First-principles data

Formula, Symmetry, Case, Theory, Remark, Electron affinity χ [eV], expt.
Cd3SeTe2(100) surface, "I-4m2, no. 119", 6.7 Å thick, PBEsol, -, 3.95, -
S2Si, "P2_1/c, no. 14", "two-dimensional (2D) nanosheet, 1 monolayer", LDA, -, 3.54, -
orthorhombic GeSe, -, "two-dimensional (2D) nanosheet, 1 monolayer", HSE06@PBE, -, 3.14, GeSe (Pnma): electron affinity = 4.27 eV (ionisation energy less the band gap)
beta-N4Si3(0001) surface, "P6_3/m, no. 176", 4.4 Å thick, PBE+D3(BJ), -, 4.68, N4Si3 (amorphous): electron affinity = 2.1 eV
O2Zr, -, "(001) slab, ~14 Å thick", vdW-DF-cx, -, 2.71, -
AlGaP2(11-20) surface, "R3m, no. 160", 5.8 Å thick, PBE, -, 5.03, -
MgHgS2, R3m, "(11-20) surface, 8.1 Å film", WC, -, 4.32, -
galena (PbS), Fm-3m, "(110) surface, 8.3 Å film", PBE, -, 3.24, PbS (Fm-3m): electron affinity = 4.6 eV (300 K)
HgMg3S2Se2, P3m1, "(11-20) surface, 8.3 Å film", r²SCAN+D3(BJ), -, 3.83, -
SSeZr, "P-3m1, no. 164", "two-dimensional (2D) nanosheet, number of layers: 4", r²SCAN+rVV10, -, 5.86, -
SSeSn, "P3m1, no. 156", "two-dimensional (2D) nanosheet, number of layers: 3", revTPSS, doubtful, 5.23, -
4H-SZn(11-20) surface, -, 5.7 Å thick, LDA, -, 3.58, SZn (phase not stated): electron affinity = 3.9 eV (300 K)
Ga3InSb4(11-20) surface, "R3m, no. 160", 6.7 Å thick, PBE, -, 4.45, -
BiSbTe3, "R3m, no. 160", "two-dimensional (2D) nanosheet, number of layers: 3", HSE06, doubtful, 4.47, -
Bi3S6Sb5Se6, -, two-dimensional (2D) nanosheet, r²SCAN+rVV10, doubtful, 4.63, -
Al2SeS, R3m, "sheet, 1 layer", HSE06+D3(BJ), -, 3.74, -